In2GaAs2Sb [Imm2] / DFT-PBEsol (remark: without LO-TO splitting) / highest-frequency Γ mode without LO–TO splitting: 245 cm^-1
CoNi2Pt [P2/m] / EAM (force field) (remark: without LO-TO splitting) / highest-frequency Γ mode without LO–TO splitting: 289 cm^-1
Ge3Si5 [Pmm2], biaxially strained by +3% in the (001) plane / GFN1-xTB (tight binding) (remark: without LO-TO splitting) / highest-frequency Γ mode without LO–TO splitting: 406 cm^-1
cubic tungsten trioxide, (110) biaxial strain, ε∥ = +1.6%, ε⊥ = 0 / DFT (LDA) (remark: without LO-TO splitting) / highest-frequency Γ mode without LO–TO splitting: 550 cm^-1
Zn2SeTe [P3m1], +2% uniaxial strain along [0001] / SevenNet-l3i5 (machine-learned potential) (remark: without LO-TO splitting) / highest-frequency Γ mode without LO–TO splitting: 185 cm^-1
lutetium nitride (LuN) [Fm-3m], biaxially strained by -0.8% in the (001) plane / DFT-PBEsol (remark: without LO-TO splitting) / highest-frequency Γ mode without LO–TO splitting: 247 cm^-1; vs experiment: LuN (Fm-3m): highest zone-centre phonon 273 cm⁻¹ (film, far-infrared FTIR)
Ca2TiNbO6 [Pmm2] / SevenNet-0 (machine-learned potential) (remark: without LO-TO splitting) / highest-frequency Γ mode without LO–TO splitting: 605 cm^-1
Ti2InC MAX phase / CHGNet 0.3.0 (machine-learned potential) (remark: without LO-TO splitting) / highest-frequency Γ mode without LO–TO splitting: 468 cm^-1
Ga2PAs [R3m], same cell size and shape as In2PAs / GFN1-xTB (tight binding) (remark: without LO-TO splitting) / highest-frequency Γ mode without LO–TO splitting: 235 cm^-1
cadmium sulfide (CdS) [P63/mmc] / DFT-PBEsol (remark: without LO-TO splitting) / highest-frequency Γ mode without LO–TO splitting: 264 cm^-1; vs experiment: CdS (F-43m): highest zone-centre phonon 246 cm⁻¹ (film, 4.1 nm, 100 K, in situ resonant Raman)
B2 CoTi [Pm-3m] / MACE-MPA-0 (machine-learned potential) (remark: without LO-TO splitting) / highest-frequency Γ mode without LO–TO splitting: 158 cm^-1
CaSrZrSnO6 [P4/mmm] / MACE-MPA-0 (machine-learned potential) (remark: without LO-TO splitting) / highest-frequency Γ mode without LO–TO splitting: 777 cm^-1
D022 TaGa3 / DFT-PBEsol (remark: without LO-TO splitting) / highest-frequency Γ mode without LO–TO splitting: 228 cm^-1
Ga4SnSiO10 [Amm2], same cell size and shape as Al4SnSiO10 / SevenNet-0+D3(BJ) (machine-learned potential) (remark: without LO-TO splitting) / highest-frequency Γ mode without LO–TO splitting: 953 cm^-1
Ga2AlNAs2 [P3m1] / DFT-PBE (remark: without LO-TO splitting) / highest-frequency Γ mode without LO–TO splitting: 535 cm^-1
RbMg4YAs4 [P2/m] / MACE-MPA-0 (machine-learned potential) (remark: without LO-TO splitting) / highest-frequency Γ mode without LO–TO splitting: 280 cm^-1
SiSn [P63mc] / DFT (LDA) (remark: without LO-TO splitting) / highest-frequency Γ mode without LO–TO splitting: 356 cm^-1
Cd6ZnSTe6 [Cm] / Stillinger-Weber (force field) (remark: without LO-TO splitting) / highest-frequency Γ mode without LO–TO splitting: 344 cm^-1
B1 sodium chloride / DFT-PBE (remark: doubtful; without LO-TO splitting) / highest-frequency Γ mode without LO–TO splitting: 162 cm^-1; vs experiment: NaCl (Fm-3m): highest zone-centre phonon 164 cm⁻¹ (film, far-infrared transmission)
SrAg4AsSb [R3m] / PET-OMAD-S (machine-learned potential) (remark: without LO-TO splitting) / highest-frequency Γ mode without LO–TO splitting: 160 cm^-1
CdZnS2 [P-4m2] / Stillinger-Weber (force field) (remark: without LO-TO splitting) / highest-frequency Γ mode without LO–TO splitting: 450 cm^-1
Si3C [P-4m2] / DFT-PBEsol (remark: without LO-TO splitting) / highest-frequency Γ mode without LO–TO splitting: 620 cm^-1
zirconium nitride (ZrN) [P63/mmc], (11-20) biaxial strain, ε∥ = -1.5%, ε⊥ = 0 / DFT-PBEsol (remark: without LO-TO splitting) / highest-frequency Γ mode without LO–TO splitting: 677 cm^-1
TiCu [P-6m2], biaxially strained by -0.8% in the (0001) plane / EAM (force field) (remark: doubtful: it relaxed to a cell whose proportions differ from the given one's by over 8%; without LO-TO splitting) / highest-frequency Γ mode without LO–TO splitting: 283 cm^-1